Q: What does HSE06 hybrid DFT give for ordered Ge$_{0.6}$Si$_{0.4}$ (R$\bar{3}$m) (+1.5% biaxial strain in the (0001) plane)?
A: The volume is 22 Å³ per atom.

Q: What does r2SCAN+D4 give for MgHgZnSe$_3$ (P3m1) (-1% biaxial strain in the (11-20) plane)?
A: The volume is 26 Å³ per atom.

Task: estimate the DFT (PBEsol) result for Ti$_2$Pb (Cmcm).
Answer: volume 19 Å³ per atom

Q: What does PET-OMat-S (machine-learned potential) give for TiSi$_3$C$_4$ (P3m1)?
A: The volume is 11 Å³ per atom.

Task: estimate the r2SCAN meta-GGA result for LaNiGe (P$\bar{6}$m2).
Answer: volume 21 Å³ per atom

Task: estimate the DFT (PBEsol) result for HfTa$_2$Nb$_3$N$_6$ (P$\bar{6}$m2).
Answer: volume 11 Å³ per atom

Q: What does EAM (force field) give for Mg5Ni (P4/mmm) (remark: doubtful: it relaxed to a cell whose proportions differ from the given one's by over 8%)?
A: The volume is 21 Å³ per atom.

Task: estimate the r2SCAN+D3(BJ) result for InGa$_5$Sb$_6$ (P3m1) (-1% biaxial strain in the (10-10) plane).
Answer: volume 29 Å³ per atom

Q: What does HSE06 hybrid DFT give for Ga$_2$CO (I$\bar{4}$2d)?
A: The volume is 12 Å³ per atom.

Task: estimate the HSE12s result for YNi$_2$Si$_2$ (I4/mmm).
Answer: volume 15 Å³ per atom
As measured, it has a volume of 14.97 Å³/atom (diffraction).

Task: estimate the DFT-LDA result for SnSi$_2$ (I$\bar{4}$m2).
Answer: volume 24 Å³ per atom

Q: What does MACE-MPA-0 (machine-learned potential) give for Cu$_2$GeSSe$_2$ (Cmc2$_1$) (-1.2% biaxial strain in the (010) plane)?
A: The volume is 21 Å³ per atom.

Q: What does r2SCAN+D3(BJ)-ATM give for Ti$_2$Ru$_5$Ir (Amm2)?
A: The volume is 14 Å³ per atom.

Task: estimate the DFT-LDA result for Zn$_6$S$_3$Se$_2$Te (P3m1) (-0.75% biaxial strain in the (0001) plane).
Answer: volume 21 Å³ per atom

Task: estimate the PET-MAD-S 1.6 (machine-learned potential) result for LaIrPoO6 (P312).
Answer: volume 15 Å³ per atom

Q: What does DFT-LDA give for SrMg2As2 (P-3m1)?
A: The volume is 24 Å³ per atom.

Q: What does PET-OMat-S (machine-learned potential) give for SrAu$_4$P$_2$ (R$\bar{3}$m)?
A: The volume is 20 Å³ per atom.

Task: estimate the r2SCAN meta-GGA result for Ga2Al2NSb3 (R3m).
Answer: volume 25 Å³ per atom

Task: estimate the DFT (PBEsol) result for ordered Sn$_{0.9}$Si$_{0.1}$ (R3m).
Answer: volume 33 Å³ per atom

Task: estimate the DFT-LDA result for ZrRhNiZn (F$\bar{4}$3m).
Answer: volume 14 Å³ per atom

Q: What does HSEsol give for La$_3$Ga$_2$ (I4/mmm) (+3% biaxial strain in the (001) plane)?
A: The volume is 28 Å³ per atom.

Q: What does AM05 give for Hf2GaBi3 (P-4m2) (-4.5% biaxial strain in the (001) plane)?
A: The volume is 22 Å³ per atom.

Task: estimate the optB88-vdW result for La$_2$Co$_2$O$_3$S$_2$ (I4/mmm) (remark: not the ground state).
Answer: volume 16 Å³ per atom

Q: What does DFT (PBEsol) give for In$_4$BiSb$_3$ (I4mm)?
A: The volume is 28 Å³ per atom.

Task: estimate the PET-OMat-S (machine-learned potential) result for MnCu2Ga (Fm-3m).
Answer: volume 13 Å³ per atom

Task: estimate the MACE-MPA-0 (machine-learned potential) result for ScMo$_5$ (C2/m) (at 6 GPa).
Answer: volume 16 Å³ per atom

Task: estimate the HSE06 hybrid DFT result for Gd$_2$La$_2$O$_3$N (Pm).
Answer: volume 16 Å³ per atom

Task: estimate the r2SCAN meta-GGA result for Li$_2$PdGa (F$\bar{4}$3m).
Answer: volume 14 Å³ per atom

Task: estimate the WC result for NbSi (P213).
Answer: volume 16 Å³ per atom

Task: estimate the r2SCAN meta-GGA result for Al$_7$P$_4$As$_2$Sb (R3m).
Answer: volume 22 Å³ per atom

Q: What does DFT (PBEsol) give for Ba$_2$SrAu$_3$O$_6$ (C2/m)?
A: The volume is 21 Å³ per atom.

Q: What does rSCAN give for hexagonal-diamond Ge (P63/mmc) (+2% uniaxial strain along [1-100])?
A: The volume is 23 Å³ per atom.
As measured, unstrained Ge (Fd-3m) has a volume of 22.64 Å³/atom (298 K, diffraction).